Computed values

[PET-OMat-S (machine-learned potential)] CuPt-ordered InGaAs2 (space group R3m), +2.4% biaxial strain in the (0001) plane: atomic volume = 28 Å3/atom
[PBEsol] TiVHfO6 (space group P3m1), under 10 GPa pressure: N(E) within ~0.2 eV of EF = 0.279 states/eV per atom, spin polarisation near the Fermi level = 100 %, largest single-site spin moment (m_max) = 0.903 μB
[PBEsol] Ga3P2Sb (space group P3m1): Debye temperature ΘD from the average sound velocity = 342.0 K
[LDA] Zn2Pb2S3Se (space group P3m1), keeping the Cd2Zn2S3Se lattice: theoretical energy band gap = 0.7 eV
[vdW-DF2] Sn2NiAg5 (space group Pmm2): N(E) within ~0.2 eV of EF = 0.415 states/eV per atom
[PBE] Ti2LaKO6 (space group Pmm2), applied [001]–[010] shear of +5.4%: electron effective mass = 0.59 m₀
[PBEsol] NbTiCrN3 (space group P-3m1), +1.2% strain applied along the [0001] axis: N(E) within ~0.4 eV of EF = 0.478 states/eV per atom, spin polarisation near the Fermi level = 4.98 %, largest single-site spin moment (m_max) = 2.173 μB, tension-positive uniaxial stress = 3.204 GPa
[PBE] Cu3NbSe3S (space group R3m), -1% biaxial strain in the (11-20) plane: direction-averaged hole mass mh (harmonic mean) = 0.630 m₀, energy relative to the unstrained structure = 1.132 meV/atom, avg. in-plane stress (+ = tension) = -0.719 GPa
[PBE] Pd2PtCoSi4 (space group Pm), -0.75% strain applied along the [001] axis: longest Pd–X distance (X = first-shell neighbor) = 2.885 Å, average lateral strain = 0.269 %
[PBE] CuAgBr2 (space group R3m): unit cell dimension a = 4.177 Å, unit-cell edge length c = 21.43 Å, density ρ = 5.096 g/cm³, nearest-neighbor distance averaged over all atoms = 2.533 Å, minimum distance from Ag to its nearest neighbors = 2.681 Å, longest Ag–X distance (X = first-shell neighbor) = 2.720 Å
[PBEsol] GeSiO4 (space group Cc), biaxially strained by -0.8% in the (001) plane: electron effective mass = 0.56 m₀
[PBEsol] HgCd3S3Se (space group Pm), -1.5% strain applied along the [001] axis: electron effective mass = 0.06 m₀
[r2SCAN] Na2BiAsSnS6 (space group P3): direction-averaged hole mass mh (harmonic mean) = 1.019 m₀
[r2SCAN] Sn2CSi5 (space group Cmm2): longest Sn–X distance (X = first-shell neighbor) = 2.545 Å
[rev-vdW-DF2] Ag5In3O4 (space group Cm): density ρ = 6.809 g/cm³, nearest-neighbor distance averaged over all atoms = 2.107 Å, unit cell dimension a = 6.518 Å, unit-cell edge length b = 6.759 Å, unit-cell edge length c = 10.54 Å, β (conventional cell) = 95.42 degrees
[PET-OMat-S+D3(BJ) (machine-learned potential)] Si3GeO8 (space group C2), applied [010]–[001] shear of +1.12%: energy relative to the unstrained structure = 0.339 meV/atom, shear stress σs = 0.675 GPa
[SevenNet-0 (machine-learned potential)] zinc-blende gallium mononitride (remark: without LO-TO splitting): ω_max(Γ) = 471 cm-1; vs measured: highest zone-centre phonon 552 cm⁻¹
[PET-OMat-S (machine-learned potential)] AlNi8Ta3 (space group R3m): lowest ω_opt(Γ) (< 0 if imaginary) = 36.07 cm-1
[r2SCAN] SnPb4S5 (space group Immm), applied [100]–[001] shear of +4.5%: energy relative to the unstrained structure = 10.19 meV/atom, shear stress σs = 2.767 GPa
[GFN1-xTB (tight binding)] nickel monosilicide (NiSi) (space group Pmmn), under 4 GPa pressure (remark: doubtful: it relaxed to a cell whose proportions differ from the given one's by over 8%; without LO-TO splitting): ω_max(Γ) = 340 cm-1; vs measured: NiSi (Pnma): highest zone-centre phonon 398 cm⁻¹ (film, Raman scattering at room temperature)
[PBE] InGa2BN4 (space group P3m1) (remark: doubtful: it includes the strain energy of another functional's geometry): ΔHf = -0.2 eV per atom
[PBE+U] Ca3GdCoO6 (space group R-3c): largest single-site spin moment (m_max) = 6.840 μB
[r2SCAN] potassium hexachlorotitanate(IV) (K2TiCl6) (space group P2_1/c): theoretical energy band gap = 2.5 eV
[PBEsol] In2GaN3 (space group Cm): density ρ = 6.733 g/cm³, nearest-neighbor distance averaged over all atoms = 2.034 Å, unit cell dimension a = 17.70 Å, unit-cell edge length b = 3.398 Å, unit-cell edge length c = 5.929 Å, β (conventional cell) = 109.1 degrees